Simulation summary

Task: estimate the PBE+D3(BJ) result for Sn₁₄GeC (F-43m).
Answer: formation energy from the elements 0.23 eV atom⁻¹

Q: What does PBE+D3(BJ) give for wurtzite GaSb (P6₃mc) (remark: doubtful: it includes the strain energy of another functional's geometry)?
A: The formation energy from the elements is -0.11 eV atom⁻¹.
In the lab, GaSb (F-43m) shows a formation enthalpy of -41.9 kJ/mol.